crystal & symmetry & theory & volume [Å³/atom] & experiment \\
\hline
CaBi2 & Cmcm & r2SCAN meta-GGA & 31.2 & volume = 30.82 Å³/atom (diffraction) \\
WSi & P2$_1$3, #198 & r2SCAN meta-GGA & 14.3 & - \\
Al$_2$BiNdO$_6$ & R3, #146 & r2SCAN+rVV10 & 10.7 & - \\
Ca$_6$MnAlB$_6$O$_{18}$ & P$\bar{1}$, #2 & r2SCAN+U & 10.5 & - \\
NaRh6Sb4 & P-6m2 & r2SCAN+rVV10 & 17.7 & - \\
Sn$_2$ZnLa$_3$ & Cmcm, #63 & r2SCAN+rVV10 & 30.6 & - \\
ordered AgInTe$_{1.5}$Se$_{0.5}$ & C2, #5 & r2SCAN+rVV10 & 31.9 & - \\
Bi$_4$Mg$_5$Ba & P$\bar{3}$m1, #164 & r2SCAN+rVV10 & 30.6 & - \\
Rb$_2$GeP$_2$ & Ibam, #72 & r2SCAN+rVV10 & 30.4 & - \\
TbOF & P2$_1$/c, #14 & r2SCAN+rVV10 & 14.2 & - \\
V$_6$Cu$_7$O$_{19}$ & P$\bar{1}$, #2 & r2SCAN+U & 10.7 & - \\
GdNi2O4 & Fd-3m & r2SCAN+U & 11.9 & - \\